Relaxed structures from a DFT study of Mo on Hf's site in HfS2 (P-3m1)

They can include metastable forms and reference structures, such as a clean host or a free molecule. Learned potentials proposed many of the starting structures, and made any amorphous part.

A periodic cell (Hf17MoS36, charge +2), relaxed in r2SCAN+rVV10 with forces of up to 0.11 eV/Å left:
54
Lattice="10.8913 0 0 5.4457 9.4321 0 0 0 11.7602" pbc="T T T"
Hf 7.218 0.016 -0.001
Hf 10.897 6.282 0.045
Hf 5.461 3.144 0.096
Mo 10.826 0.031 0.347
S 9.061 5.227 1.437
S 12.735 5.22 1.424
S 5.454 5.265 1.442
S 10.903 8.393 1.448
S 10.902 2.001 1.503
S 3.615 2.084 1.456
S 7.296 2.082 1.453
S 7.183 8.443 1.466
S 14.613 8.394 1.508
S 1.808 1.049 4.406
S 9.084 1.045 4.407
S 5.445 1.055 4.413
S 3.63 4.19 4.417
S 7.255 4.189 4.415
S 10.894 4.175 4.389
S 5.441 7.349 4.411
S 9.061 7.349 4.391
S 12.722 7.346 4.395
Hf 3.632 0.008 5.847
Hf 9.077 3.15 5.847
Hf 7.263 6.285 5.848
Hf 10.889 6.286 5.804
Hf 0.003 0.005 5.875
Hf 7.253 0.005 5.853
Hf 5.442 3.144 5.853
Hf 12.706 3.147 5.853
Hf 3.627 6.281 5.853
S 3.621 2.092 7.292
S 7.268 2.097 7.289
S 10.889 2.104 7.292
S 5.448 5.249 7.29
S 9.089 5.249 7.269
S 12.689 5.249 7.272
S 7.268 8.382 7.286
S 10.888 8.368 7.266
S 14.518 8.386 7.287
S 5.465 1.068 10.333
S 3.668 4.165 10.312
S 7.253 4.175 10.33
S 1.71 0.976 10.427
S 10.902 4.166 10.353
S 9.075 7.35 10.356
S 12.731 7.351 10.361
S 5.445 7.481 10.426
S 9.233 0.955 10.451
Hf 3.639 0.031 11.732
Hf 1.872 3.143 11.71
Hf 9.057 3.169 11.728
Hf 3.651 6.248 11.715
Hf 7.248 6.293 11.719

A periodic cell (Hf17MoS36, atomic moments summing to 1.8 μB), relaxed in r2SCAN+rVV10 with forces of up to 0.17 eV/Å left:
54
Lattice="10.8913 0 0 5.4457 9.4321 0 0 0 11.7602" pbc="T T T"
Mo 0.008 0.005 0.012
Hf 10.911 6.297 0.02
Hf 14.534 6.314 0.039
Hf 12.74 9.424 0.037
S 10.897 2.032 1.409
S 3.622 2.091 1.418
S 7.274 2.102 1.433
S 5.459 5.242 1.436
S 9.077 5.237 1.431
S 12.704 5.224 1.432
S 7.209 8.416 1.409
S 10.879 8.386 1.43
S 14.553 8.399 1.453
S 1.817 1.052 4.443
S 5.45 1.06 4.445
S 3.638 4.189 4.441
S 7.256 4.186 4.44
S 10.891 4.187 4.438
S 9.074 7.336 4.444
S 12.712 7.338 4.449
S 9.072 1.054 4.45
S 5.447 7.332 4.454
Hf 3.637 0.004 5.875
Hf 7.257 0.004 5.882
Hf 10.891 0.003 5.879
Hf 5.447 3.149 5.886
Hf 1.82 3.152 5.877
Hf 9.072 3.152 5.878
Hf 3.631 6.276 5.882
Hf 7.263 6.274 5.881
Hf 10.892 6.282 5.873
S 3.629 2.098 7.314
S 7.262 2.099 7.319
S 10.893 2.104 7.306
S 5.447 5.241 7.324
S 9.082 5.242 7.317
S 12.702 5.24 7.316
S 7.266 8.379 7.302
S 10.89 8.376 7.31
S 14.521 8.379 7.312
S 1.789 1.032 10.314
S 5.467 1.048 10.333
S 3.645 4.207 10.332
S 7.27 4.195 10.323
S 10.887 4.192 10.325
S 9.075 7.328 10.329
S 12.726 7.344 10.342
S 9.138 1.012 10.353
S 5.446 7.403 10.354
Hf 3.609 0.008 11.723
Hf 1.815 3.122 11.719
Hf 5.44 3.136 11.746
Hf 9.084 3.138 11.754
Hf 7.257 6.295 11.758

A periodic cell (Hf17MoS36, charge -2), relaxed in r2SCAN+rVV10:
54
Lattice="10.8913 0 0 5.4457 9.4321 0 0 0 11.7602" pbc="T T T"
Mo 0.021 0.027 0.016
Hf 9.093 3.15 0.009
Hf 7.26 6.327 0.012
Hf 7.381 0.029 0.053
Hf 10.945 6.341 0.057
Hf 14.588 6.407 0.059
S 3.595 2.1 1.43
S 7.269 2.135 1.45
S 10.861 2.057 1.443
S 12.718 5.244 1.421
S 9.089 5.266 1.437
S 7.2 8.398 1.447
S 10.883 8.423 1.42
S 5.462 5.255 1.45
S 14.557 8.422 1.518
S 1.813 1.046 4.445
S 9.074 1.044 4.447
S 10.89 4.187 4.439
S 9.076 7.335 4.446
S 12.716 7.338 4.447
S 5.453 1.052 4.453
S 3.636 4.192 4.454
S 7.257 4.185 4.453
S 5.443 7.333 4.455
Hf 3.627 0.002 5.883
Hf 10.888 -0.001 5.884
Hf 5.443 3.142 5.898
Hf 9.076 3.138 5.879
Hf 12.702 3.142 5.877
Hf 3.631 6.286 5.889
Hf 7.259 6.289 5.887
Hf 10.894 6.286 5.868
Hf 12.709 9.43 5.882
S 3.618 2.092 7.319
S 7.259 2.094 7.322
S 10.891 2.097 7.314
S 5.443 5.239 7.327
S 9.079 5.24 7.312
S 12.699 5.234 7.313
S 7.261 8.384 7.316
S 10.884 8.376 7.311
S 14.519 8.381 7.321
S 1.802 1.064 10.261
S 9.154 1.078 10.344
S 7.26 4.214 10.345
S 10.886 4.227 10.33
S 9.082 7.344 10.33
S 5.487 7.425 10.344
S 5.468 1.053 10.363
S 3.63 4.24 10.363
S 12.751 7.379 10.351
Hf 3.517 0.016 11.73
Hf 5.404 3.137 11.724
Hf 12.651 3.074 11.724

A periodic cell (Hf17MoS36, charge -2, atomic moments summing to 3.2 μB), relaxed in r2SCAN+rVV10:
54
Lattice="10.8913 0 0 5.4457 9.4321 0 0 0 11.7602" pbc="T T T"
Mo 0.005 0.001 0
Hf 7.319 0.005 -0.001
Hf 12.678 3.102 -0.001
Hf 3.665 6.332 0.001
Hf 7.244 6.323 0
Hf 10.905 6.295 0.04
Hf 9.026 9.427 0
S 3.633 2.096 1.426
S 7.265 2.097 1.429
S 10.891 2.08 1.435
S 5.45 5.239 1.429
S 9.08 5.239 1.423
S 12.715 5.236 1.424
S 7.248 8.39 1.437
S 10.895 8.392 1.423
S 14.544 8.395 1.437
S 1.817 1.054 4.441
S 5.448 1.058 4.439
S 9.077 1.054 4.441
S 3.635 4.202 4.444
S 7.26 4.201 4.442
S 10.892 4.201 4.443
S 5.448 7.346 4.438
S 9.075 7.349 4.437
S 12.711 7.349 4.436
Hf 3.633 0.002 5.88
Hf 7.262 0.001 5.88
Hf 1.819 3.14 5.881
Hf 5.448 3.14 5.886
Hf 9.075 3.14 5.881
Hf 3.634 6.292 5.879
Hf 7.26 6.29 5.879
Hf 10.894 6.293 5.875
Hf 5.446 9.43 5.88
S 3.633 2.085 7.325
S 7.262 2.083 7.326
S 10.892 2.085 7.318
S 5.446 5.23 7.321
S 9.079 5.232 7.315
S 12.708 5.231 7.315
S 7.264 8.376 7.318
S 10.893 8.377 7.321
S 14.521 8.377 7.32
S 1.801 1.039 10.323
S 5.451 1.041 10.337
S 9.097 1.043 10.324
S 3.631 4.197 10.338
S 7.267 4.195 10.335
S 10.894 4.195 10.331
S 9.081 7.335 10.332
S 12.712 7.337 10.332
S 5.453 7.353 10.325
Hf 5.442 3.139 11.72
Hf 9.099 3.11 11.759

A periodic cell (Hf17MoS36, charge -1, atomic moments summing to 0.9 μB), relaxed in r2SCAN+rVV10 with forces of up to 0.12 eV/Å left:
54
Lattice="10.8913 0 0 5.4457 9.4321 0 0 0 11.7602" pbc="T T T"
Hf 7.327 0.005 0.001
Hf 3.66 6.336 0.011
Hf 10.903 6.31 0.036
S 3.623 2.099 1.42
S 7.265 2.099 1.426
S 10.89 2.066 1.423
S 5.448 5.242 1.43
S 9.076 5.241 1.421
S 12.707 5.238 1.421
S 7.231 8.398 1.429
S 10.889 8.398 1.419
S 14.551 8.401 1.445
S 1.817 1.049 4.444
S 9.078 1.047 4.447
S 5.449 1.051 4.448
S 3.632 4.195 4.448
S 10.895 4.192 4.441
S 5.445 7.337 4.445
S 9.078 7.339 4.442
S 12.711 7.339 4.44
S 7.261 4.193 4.451
Hf 0.004 -0.001 5.877
Hf 3.631 0.002 5.877
Hf 1.816 3.143 5.876
Hf 5.444 3.145 5.884
Hf 9.08 3.143 5.877
Hf 3.632 6.291 5.877
Hf 7.261 6.294 5.877
Hf 10.896 6.29 5.87
Hf 12.709 9.43 5.877
S 3.63 2.095 7.313
S 7.263 2.095 7.31
S 10.894 2.094 7.307
S 5.446 5.244 7.312
S 9.079 5.243 7.304
S 12.708 5.239 7.307
S 7.264 8.387 7.309
S 10.891 8.383 7.307
S 14.525 8.385 7.309
S 1.788 1.041 10.303
S 5.449 1.045 10.331
S 9.109 1.042 10.32
S 3.629 4.203 10.33
S 7.264 4.201 10.328
S 10.89 4.204 10.318
S 9.074 7.341 10.32
S 12.712 7.342 10.327
S 5.449 7.374 10.328
Hf 3.563 0 11.747
Hf 5.437 3.132 11.717
Hf 9.097 3.117 11.747
Hf 12.676 3.106 11.739
Mo 0.005 0.005 11.755
Hf 7.246 6.321 11.759

A periodic cell (Hf17MoS36, charge +1, atomic moments summing to 0.9 μB), relaxed in r2SCAN+rVV10 with forces of up to 0.12 eV/Å left:
54
Lattice="10.8913 0 0 5.4457 9.4321 0 0 0 11.7602" pbc="T T T"
Hf 5.444 3.12 0.039
Hf 10.891 6.289 0.019
Hf 9.088 9.419 0.022
Mo 10.93 0.177 0.224
S 3.607 2.097 1.433
S 7.299 2.09 1.429
S 5.452 5.239 1.426
S 9.07 5.209 1.412
S 12.718 5.205 1.421
S 14.584 8.393 1.429
S 10.893 2.023 1.506
S 7.207 8.41 1.452
S 10.906 8.373 1.451
S 1.808 1.044 4.428
S 9.079 1.046 4.43
S 5.447 1.052 4.435
S 3.631 4.192 4.44
S 7.258 4.19 4.437
S 10.891 4.184 4.422
S 5.445 7.335 4.439
S 9.067 7.334 4.425
S 12.715 7.334 4.421
Hf 10.892 6.288 5.848
Hf 5.445 3.145 5.874
Hf 9.075 3.145 5.87
Hf 12.705 3.146 5.87
Hf 7.257 6.285 5.873
Hf 14.521 6.29 5.871
Hf 5.443 9.427 5.879
Hf 9.078 9.43 5.864
Hf 12.704 9.425 5.865
S 3.623 2.088 7.304
S 7.265 2.086 7.304
S 10.89 2.094 7.303
S 5.442 5.241 7.311
S 9.084 5.243 7.298
S 12.699 5.241 7.298
S 7.264 8.384 7.305
S 10.89 8.376 7.293
S 14.517 8.385 7.308
S 5.448 1.041 10.343
S 3.656 4.166 10.298
S 7.245 4.183 10.301
S 10.899 4.176 10.329
S 9.078 7.34 10.342
S 12.719 7.336 10.333
S 1.712 0.966 10.402
S 9.194 0.991 10.394
S 5.453 7.414 10.37
Hf 1.879 3.206 11.692
Hf 9.015 3.178 11.684
Hf 3.675 6.333 11.739
Hf 7.225 6.32 11.738
Hf 12.723 9.423 11.759

A periodic cell (Hf17MoS36, charge +2), relaxed in r2SCAN+rVV10 with forces of up to 0.16 eV/Å left:
54
Lattice="10.8913 0 0 5.4457 9.4321 0 0 0 11.7602" pbc="T T T"
Hf 9.098 3.252 0
Hf 9.04 9.427 0.039
Hf 7.323 6.357 0.058
S 10.892 1.945 1.301
S 14.705 8.477 1.324
S 3.644 2.119 1.396
S 7.317 2.088 1.371
S 5.45 5.274 1.379
S 9.147 5.253 1.431
S 12.741 5.272 1.376
S 7.244 8.418 1.411
S 10.952 8.362 1.423
S 9.073 1.044 4.431
S 1.817 1.056 4.449
S 7.244 4.189 4.449
S 10.894 4.184 4.434
S 5.438 7.335 4.45
S 9.068 7.341 4.447
S 12.718 7.342 4.442
S 5.441 1.063 4.453
S 3.635 4.192 4.458
Hf 0.001 0.003 5.866
Hf 3.632 0.005 5.884
Hf 7.249 0.002 5.876
Hf 5.441 3.146 5.907
Hf 9.073 3.153 5.868
Hf 12.707 3.151 5.888
Hf 3.626 6.281 5.89
Hf 7.256 6.285 5.884
Hf 10.891 6.289 5.871
S 3.616 2.093 7.335
S 7.271 2.093 7.322
S 10.881 2.093 7.322
S 9.08 5.238 7.308
S 12.699 5.244 7.32
S 5.443 5.251 7.338
S 7.255 8.387 7.322
S 10.892 8.378 7.312
S 14.523 8.398 7.329
S 9.185 1.02 10.185
S 1.776 0.992 10.323
S 5.474 1.043 10.301
S 3.664 4.197 10.263
S 7.31 4.223 10.312
S 10.914 4.175 10.282
S 9.074 7.364 10.307
S 12.753 7.376 10.276
S 5.496 7.473 10.287
Mo 10.701 0.047 11.514
Hf 10.939 6.303 11.648
Hf 1.855 3.15 11.717
Hf 5.494 3.166 11.71
Hf 3.65 6.258 11.692
Hf 7.173 -0.001 11.752

A periodic cell (Hf17MoS36, charge +1, atomic moments summing to 0.9 μB), relaxed in r2SCAN+rVV10:
54
Lattice="10.8913 0 0 5.4457 9.4321 0 0 0 11.7602" pbc="T T T"
Mo 0.01 0.015 0.032
Hf 5.445 3.135 0.001
Hf 7.274 6.302 0.037
Hf 10.898 6.294 0.009
Hf 14.52 6.299 0.039
Hf 12.721 9.431 0.002
S 10.9 1.979 1.401
S 3.615 2.098 1.423
S 7.287 2.094 1.424
S 5.448 5.248 1.433
S 9.079 5.216 1.431
S 12.706 5.219 1.433
S 7.209 8.429 1.434
S 10.894 8.382 1.431
S 14.586 8.423 1.427
S 1.816 1.045 4.437
S 9.078 1.046 4.437
S 5.448 1.056 4.447
S 3.639 4.192 4.448
S 7.255 4.192 4.447
S 10.892 4.187 4.432
S 5.448 7.335 4.45
S 9.069 7.338 4.441
S 12.716 7.34 4.44
Hf 0 -0.001 5.88
Hf 3.636 0.002 5.875
Hf 7.259 0 5.88
Hf 1.817 3.147 5.875
Hf 5.448 3.144 5.889
Hf 9.076 3.147 5.873
Hf 3.633 6.285 5.882
Hf 7.261 6.284 5.884
Hf 10.892 6.289 5.865
S 3.625 2.093 7.316
S 7.268 2.094 7.317
S 10.892 2.098 7.306
S 5.446 5.243 7.326
S 9.084 5.24 7.308
S 12.701 5.24 7.308
S 7.263 8.387 7.317
S 10.893 8.378 7.308
S 14.521 8.386 7.319
S 1.752 1 10.343
S 9.143 1 10.338
S 5.454 1.05 10.331
S 3.643 4.207 10.322
S 7.26 4.212 10.324
S 10.898 4.183 10.328
S 9.061 7.339 10.338
S 12.727 7.334 10.338
S 5.447 7.46 10.374
Hf 1.836 3.143 11.711
Hf 9.061 3.134 11.711
Hf 3.631 0.001 11.756

A periodic cell (Hf17MoS36, charge -2), relaxed in r2SCAN+rVV10 with forces of up to 0.11 eV/Å left:
54
Lattice="10.8913 0 0 5.4457 9.4321 0 0 0 11.7602" pbc="T T T"
Mo 0.161 0.068 0.034
Hf 10.944 6.303 0.043
Hf 12.796 9.431 0.043
Hf 3.69 6.349 0.05
S 3.607 2.068 1.416
S 7.271 2.105 1.432
S 5.47 5.215 1.433
S 9.096 5.231 1.423
S 12.728 5.213 1.408
S 10.893 8.393 1.409
S 10.87 2.048 1.452
S 7.227 8.354 1.464
S 14.599 8.413 1.458
S 1.823 1.043 4.438
S 9.084 1.046 4.444
S 5.461 1.054 4.442
S 3.646 4.191 4.444
S 7.266 4.188 4.444
S 10.899 4.188 4.435
S 5.454 7.329 4.449
S 9.083 7.331 4.436
S 12.724 7.334 4.44
Hf 1.823 3.141 5.869
Hf 5.452 3.144 5.888
Hf 9.081 3.14 5.874
Hf 3.64 6.282 5.879
Hf 7.269 6.287 5.881
Hf 10.899 6.287 5.863
Hf 5.453 9.427 5.879
Hf 9.085 9.43 5.871
Hf 12.713 9.428 5.871
S 3.632 2.089 7.306
S 7.266 2.092 7.313
S 10.901 2.097 7.303
S 5.454 5.239 7.319
S 9.088 5.242 7.308
S 12.706 5.234 7.304
S 7.275 8.384 7.308
S 10.893 8.377 7.305
S 14.524 8.379 7.309
S 1.848 1.054 10.202
S 5.476 1.017 10.345
S 3.639 4.21 10.346
S 7.268 4.183 10.33
S 10.894 4.191 10.313
S 9.089 7.314 10.316
S 12.753 7.343 10.342
S 9.187 1.03 10.357
S 5.497 7.424 10.359
Hf 1.754 3.015 11.711
Hf 5.403 3.098 11.704
Hf 9.102 3.113 11.743
Hf 8.931 9.415 11.721
Hf 7.269 6.295 11.752

A periodic cell (Hf35MoS72, charge +2), relaxed in r2SCAN+rVV10:
108
Lattice="10.8913 -6.2881 -5.8801 0 12.5762 -5.8801 10.8913 6.2881 5.8801" pbc="T T T"
Mo 10.841 6.317 -11.375
S 10.886 -2.135 -7.299
S 9.084 1.034 -7.308
S 12.707 1.036 -7.311
S 7.269 4.197 -7.321
S 10.894 4.197 -7.322
S 14.52 4.197 -7.324
S 9.081 7.337 -7.321
S 12.707 7.337 -7.322
S 16.351 7.348 -7.31
S 5.438 7.35 -7.307
S 3.601 10.5 -7.307
S 7.249 10.485 -7.307
S 10.895 10.476 -7.322
S 14.54 10.486 -7.308
S 18.188 10.509 -7.297
Hf 7.263 0.028 -5.87
Hf 10.901 -0.006 -5.87
Hf 14.526 0.023 -5.866
Hf 9.083 3.144 -5.884
Hf 12.708 3.145 -5.885
Hf 3.647 6.289 -5.869
Hf 7.261 6.295 -5.88
Hf 10.893 6.29 -5.864
Hf 14.525 6.292 -5.885
Hf 18.138 6.279 -5.867
Hf 5.434 9.444 -5.865
Hf 9.074 9.434 -5.881
Hf 12.713 9.432 -5.884
Hf 16.35 9.432 -5.87
Hf 7.271 12.566 -5.869
Hf 14.5 12.566 -5.87
S 12.71 -1.088 -4.455
S 3.594 8.411 -4.452
S 18.19 8.406 -4.454
S 5.407 11.553 -4.453
S 10.903 -4.27 -4.395
S 9.084 -1.087 -4.446
S 7.266 2.098 -4.447
S 10.896 2.091 -4.45
S 14.525 2.101 -4.448
S 5.449 5.241 -4.447
S 9.076 5.239 -4.448
S 12.714 5.24 -4.449
S 16.338 5.24 -4.448
S 7.257 8.39 -4.448
S 10.895 8.39 -4.449
S 14.531 8.389 -4.45
S 9.081 11.531 -4.447
S 12.71 11.529 -4.446
S 16.377 11.547 -4.445
S 1.73 11.582 -4.434
S 20.042 11.562 -4.391
S 3.649 4.185 -1.453
S 9.095 13.619 -1.451
S 9.068 1.048 -1.434
S 12.724 1.049 -1.436
S 5.442 1.064 -1.446
S 16.354 1.063 -1.443
S 7.255 4.187 -1.429
S 10.896 4.192 -1.436
S 14.538 4.187 -1.429
S 18.151 4.173 -1.442
S 5.443 7.328 -1.436
S 9.079 7.338 -1.436
S 12.711 7.338 -1.437
S 16.348 7.326 -1.436
S 7.27 10.492 -1.437
S 10.896 10.495 -1.429
S 14.52 10.493 -1.435
S 12.693 13.626 -1.445
S 1.676 0.98 -1.328
S 20.129 0.957 -1.307
S 10.884 16.931 -1.325
Hf 3.656 0.051 -0.067
Hf 1.891 3.16 -0.078
Hf 9.102 15.653 -0.072
Hf 12.681 15.678 -0.064
Hf 10.89 0.004 -0.016
Hf 18.099 0.046 -0.045
Hf 9.088 3.15 0.002
Hf 5.482 3.16 0.033
Hf 12.703 3.152 0.002
Hf 16.306 3.165 0.04
Hf 19.907 3.171 -0.046
Hf 7.272 6.294 0.001
Hf 10.894 6.29 0.001
Hf 14.516 6.296 0.002
Hf 5.452 9.433 -0.018
Hf 9.081 9.426 0.001
Hf 12.711 9.425 0.001
Hf 16.336 9.437 -0.016
Hf 10.899 12.543 0.036
S 3.614 2.092 1.428
S 7.265 2.094 1.444
S 10.896 2.093 1.434
S 14.523 2.091 1.444
S 18.168 2.091 1.438
S 5.446 5.245 1.442
S 9.08 5.243 1.436
S 12.711 5.242 1.435
S 16.345 5.247 1.443
S 7.261 8.389 1.433
S 10.895 8.386 1.435
S 14.53 8.388 1.434
S 9.075 11.531 1.443
S 12.714 11.531 1.444
S 10.891 14.694 1.431

A periodic cell (Hf35MoS72, atomic moments summing to 1.8 μB), relaxed in r2SCAN+rVV10:
108
Lattice="10.8913 -6.2881 -5.8801 0 12.5762 -5.8801 10.8913 6.2881 5.8801" pbc="T T T"
Mo 10.896 6.29 -11.753
S 10.886 -2.112 -7.32
S 9.079 1.039 -7.314
S 12.709 1.042 -7.312
S 7.261 4.19 -7.314
S 10.892 4.188 -7.308
S 14.523 4.193 -7.316
S 5.441 7.34 -7.313
S 9.075 7.335 -7.308
S 12.709 7.335 -7.317
S 16.343 7.344 -7.319
S 3.617 10.481 -7.321
S 7.258 10.483 -7.312
S 10.895 10.478 -7.317
S 14.534 10.478 -7.319
S 18.173 10.49 -7.304
Hf 7.269 -0.01 -5.88
Hf 10.9 -0.012 -5.88
Hf 5.448 3.143 -5.881
Hf 9.077 3.137 -5.882
Hf 12.712 3.141 -5.877
Hf 3.627 6.297 -5.88
Hf 7.256 6.29 -5.881
Hf 10.894 6.288 -5.878
Hf 14.532 6.29 -5.883
Hf 5.44 9.443 -5.879
Hf 9.077 9.435 -5.878
Hf 12.715 9.437 -5.883
Hf 16.344 9.434 -5.876
Hf 1.804 9.455 -5.882
Hf 19.98 9.477 -5.845
Hf 18.199 12.562 -5.846
S 10.899 -4.267 -4.465
S 12.707 -1.073 -4.463
S 9.075 5.238 -4.45
S 5.425 11.538 -4.461
S 1.756 11.57 -4.464
S 9.089 -1.077 -4.449
S 7.262 2.085 -4.448
S 10.893 2.088 -4.449
S 14.525 2.09 -4.448
S 5.438 5.243 -4.448
S 12.715 5.242 -4.449
S 16.34 5.24 -4.449
S 3.614 8.406 -4.449
S 7.257 8.387 -4.449
S 10.898 8.387 -4.449
S 14.525 8.384 -4.447
S 18.153 8.389 -4.439
S 9.074 11.531 -4.448
S 12.71 11.527 -4.449
S 16.343 11.524 -4.44
S 20.004 11.548 -4.417
S 1.782 1.026 -1.461
S 9.077 1.047 -1.432
S 12.713 1.044 -1.433
S 16.361 1.038 -1.42
S 20.033 1.003 -1.414
S 5.444 1.052 -1.44
S 3.634 4.186 -1.441
S 7.263 4.19 -1.434
S 10.889 4.188 -1.432
S 14.531 4.187 -1.433
S 18.174 4.168 -1.434
S 5.448 7.334 -1.432
S 9.073 7.333 -1.432
S 12.713 7.337 -1.431
S 16.35 7.331 -1.434
S 7.262 10.485 -1.433
S 10.894 10.487 -1.431
S 14.526 10.49 -1.434
S 9.081 13.647 -1.419
S 12.699 13.652 -1.433
S 10.887 16.844 -1.413
Hf 3.589 0.014 -0.035
Hf 7.249 0.003 0.002
Hf 10.894 -0.001 -0.001
Hf 14.539 -0.005 -0.003
Hf 1.809 3.098 -0.036
Hf 5.445 3.142 -0.003
Hf 9.073 3.138 0.002
Hf 12.71 3.139 -0.004
Hf 16.346 3.132 -0.001
Hf 19.982 3.12 -0.002
Hf 3.63 6.274 0.002
Hf 7.256 6.285 0.002
Hf 10.894 6.287 -0.003
Hf 14.531 6.285 0
Hf 5.448 9.432 -0.001
Hf 9.075 9.434 -0.004
Hf 12.711 9.438 0
Hf 7.266 12.59 -0.003
Hf 10.888 12.588 -0.001
S 3.615 2.085 1.424
S 7.254 2.097 1.438
S 10.893 2.096 1.435
S 14.53 2.092 1.431
S 18.171 2.096 1.44
S 5.444 5.231 1.438
S 9.079 5.239 1.435
S 12.713 5.239 1.427
S 16.346 5.235 1.432
S 7.264 8.382 1.435
S 10.896 8.386 1.427
S 14.526 8.384 1.433
S 9.078 11.533 1.431
S 12.708 11.535 1.433
S 10.902 14.686 1.44

A periodic cell (Hf35MoS72, charge -2), relaxed in r2SCAN+rVV10:
108
Lattice="10.8913 -6.2881 -5.8801 0 12.5762 -5.8801 10.8913 6.2881 5.8801" pbc="T T T"
S 10.882 -2.096 -7.329
S 9.089 1.056 -7.302
S 12.698 1.051 -7.306
S 7.272 4.212 -7.297
S 10.903 4.208 -7.294
S 14.524 4.209 -7.306
S 5.449 7.359 -7.3
S 9.085 7.358 -7.294
S 12.715 7.354 -7.301
S 16.357 7.374 -7.305
S 3.614 10.491 -7.321
S 7.253 10.49 -7.305
S 10.898 10.494 -7.305
S 14.551 10.499 -7.304
S 18.216 10.527 -7.294
Mo 10.912 -6.263 -5.87
Hf 9.116 -3.175 -5.875
Hf 7.281 -0.008 -5.876
Hf 10.908 -0.033 -5.858
Hf 14.484 -0.049 -5.869
Hf 9.092 3.146 -5.873
Hf 12.721 3.14 -5.865
Hf 5.451 3.16 -5.876
Hf 16.341 3.158 -5.876
Hf 3.62 6.329 -5.874
Hf 7.263 6.318 -5.871
Hf 10.903 6.308 -5.867
Hf 14.552 6.313 -5.874
Hf 1.789 9.496 -5.878
Hf 5.42 9.476 -5.857
Hf 9.073 9.464 -5.863
Hf 12.732 9.463 -5.873
Hf 16.398 9.48 -5.851
Hf 20.075 9.609 -5.844
Hf 18.335 12.596 -5.842
S 16.355 5.264 -4.455
S 5.407 11.551 -4.454
S 12.723 11.552 -4.455
S 10.853 -4.235 -4.411
S 12.695 -1.072 -4.449
S 9.082 -1.043 -4.436
S 7.267 2.106 -4.447
S 10.899 2.097 -4.44
S 14.529 2.103 -4.447
S 5.446 5.261 -4.447
S 9.081 5.253 -4.443
S 12.722 5.255 -4.446
S 3.624 8.409 -4.438
S 7.259 8.409 -4.438
S 10.903 8.408 -4.444
S 14.541 8.408 -4.447
S 18.184 8.421 -4.443
S 1.752 11.534 -4.422
S 9.076 11.551 -4.446
S 16.367 11.558 -4.443
S 20.005 11.564 -4.343
S 1.794 1.048 -1.536
S 10.94 16.848 -1.454
S 5.425 1.049 -1.429
S 9.069 1.057 -1.417
S 12.716 1.057 -1.425
S 16.385 1.056 -1.418
S 20.045 1.071 -1.442
S 3.609 4.188 -1.429
S 7.251 4.2 -1.426
S 10.888 4.2 -1.428
S 14.532 4.199 -1.433
S 18.169 4.199 -1.432
S 5.437 7.344 -1.417
S 16.347 7.348 -1.424
S 9.07 7.352 -1.425
S 12.71 7.354 -1.429
S 7.263 10.505 -1.424
S 10.893 10.507 -1.432
S 14.526 10.504 -1.424
S 9.097 13.681 -1.422
S 12.708 13.651 -1.434
Hf 3.451 0.012 -0.029
Hf 7.197 0.011 0.01
Hf 10.895 0.016 0.004
Hf 14.593 0.021 -0.001
Hf 1.714 2.995 -0.028
Hf 5.393 3.126 -0.021
Hf 9.058 3.146 0.002
Hf 12.717 3.145 -0.008
Hf 16.371 3.133 -0.014
Hf 7.239 6.293 0.002
Hf 10.888 6.3 -0.004
Hf 14.528 6.291 -0.001
Hf 9.071 9.466 -0.006
Hf 12.701 9.461 0.001
Hf 10.883 12.636 -0.013
Hf 7.306 12.653 -0.002
S 3.576 2.081 1.422
S 7.241 2.108 1.433
S 10.894 2.114 1.434
S 14.538 2.118 1.433
S 18.179 2.117 1.448
S 5.435 5.233 1.434
S 16.342 5.249 1.429
S 9.076 5.254 1.431
S 12.707 5.25 1.423
S 7.267 8.398 1.435
S 10.89 8.4 1.422
S 14.521 8.397 1.425
S 9.092 11.555 1.436
S 12.703 11.552 1.431
S 10.909 14.703 1.454
